First-principles data

With DFT (PBEsol), we obtain for Mg3Gd2Ni2 (110) (Cmmm, no. 65) (7.6 Å thick layer) a mean nearest-neighbour distance of 2.669 Å, a film thickness (nucleus to nucleus) of 6.975 Å and a shortest nearest-neighbor distance of 2.396 Å.

Calculations on A15 Nb3Ga with PET-MAD-S 1.6 (machine-learned potential) yield a mean atomic volume of 17.4 A^3/atom. Measurements on Nb3Ga (Pm-3n) find a volume of 17.21 Å³/atom (diffraction).

With r2SCAN+rVV10, we obtain for neutral interstitial niobium in TaNb2MoS8 (P-6m2, no. 187) (48-atom host supercell) (remark: doubtful: the cell isn't fully relaxed) a density of electronic states g(E) within roughly 0.4 eV on either side of the Fermi level of 0.264 states/eV per atom, a spin polarization near the Fermi level of -17.04 %, a net spin magnetic moment per cell of 3.365 μ_B and a maximum local spin moment of 0.505 μ_B.

With PBE0, we obtain for neutral interstitial lutetium in Ca3Lu4O9 (R3, no. 146) (32-atom host supercell) (remark: doubtful: the moment doesn't fit the electron count, so bands are partly filled on this k-mesh) a computed maximum gap around the Fermi energy of 3.851 eV, a computed energy separation between the highest filled and lowest empty states of 0.000 eV, a net spin magnetic moment per cell of 1.5 μ_B and a maximum local spin moment of 0.300 μ_B.

Calculations on YZr2N3 (10-10) (P-3m1, no. 164) (14.2 Å thick layer) with DFT (PBEsol) yield a γ_surf of 2.98 J/m2.

Calculations on silicon incorporated on the germanium sublattice in Ni7Ge (Fm-3m, no. 225) (1-in-4 replacement) with DFT (PBEsol) (remark: doubtful: two programs disagree under PBEsol) yield a net spin magnetic moment per cell of 9.551 μ_B.

With DFT-LDA, we obtain for a neutral nitrogen monovacancy (site 2 of 7) in YSc5InN7 (Cm, no. 8) (28 atoms per supercell, pure elements as reference) (remark: doubtful: it includes the strain energy of another functional's geometry) a formation energy of 3.05 eV.

With r2SCAN meta-GGA, we obtain for a neutral potassium-on-rubidium antisite in Rb2KAg3Sb2 (R-3m, no. 166) (32-atom host supercell) an average outward relaxation of the first-neighbor shell around the defect of -0.030 Å and a maximum host-atom displacement of 0.139 Å.

With B1WC, we obtain for yttrium incorporated on the zirconium sublattice in Rb2ZrCl4Br2 (C2/m, no. 12) (1-in-4 replacement) a computed maximum gap around the Fermi energy of 3.699 eV and a maximum local spin moment of 0.127 μ_B. In the lab, undoped Rb2ZrCl4Br2 (alloy, Fm-3m) shows an optical gap of 3.78 eV (optical band gap).

Calculations on a neutral tungsten monovacancy in Nb2WCo9 (P4/mmm, no. 123) (48-atom host supercell) with vdW-DF3-opt2 (remark: doubtful: the average over energy may be far from the value at the Fermi level itself, and can even change the other way) yield a density of electronic states g(E) within roughly 0.4 eV on either side of the Fermi level of 1.156 states/eV per atom.

Calculations on a neutral potassium monovacancy in KInTe2 (I4/mcm, no. 140) (32-atom host supercell) with r2SCAN+rVV10 (remark: doubtful: the moment doesn't fit the electron count, so bands are partly filled on this k-mesh) yield a computed maximum gap around the Fermi energy of 1.316 eV and a computed energy separation between the highest filled and lowest empty states of 0.000 eV.

Calculations on ScPdP (P31m, no. 157) with DFT (PBEsol) yield a density of electronic states g(E) within roughly 0.4 eV on either side of the Fermi level of 0.279 states/eV per atom.

Calculations on the (11-20) surface of Ag2Cu7 (R-3) (9.1 Å film) with r2SCAN-L (remark: doubtful: the k-mesh, or the interpolation on it, may be too coarse) yield a workfunction of 4.44 eV.

Calculations on Co5BSi2 (I4/mcm, no. 140) with r2SCAN meta-GGA yield a lattice parameter a of 8.550 Å, a lattice constant c of 4.343 Å, a D_calc of 7.566 g/cc, a mean nearest-neighbour distance of 2.177 Å and a shortest nearest-neighbor distance of 2.156 Å. Experiment gives it a = 8.62, c = 4.25 Å.

Calculations on a neutral Ag vacancy in Sc4AuAg2In (R-3m) (32-atom cell) with r2SCAN+SOC yield a density of electronic states g(E) within roughly 0.4 eV on either side of the Fermi level of 0.769 states/eV per atom.

Calculations on Mn2FeAl3 (110) (P4/mmm, no. 123) (4.0 Å thick layer) with HSE06 hybrid DFT yield a net magnetic moment μ of 1.65 Bohr magnetons per atom.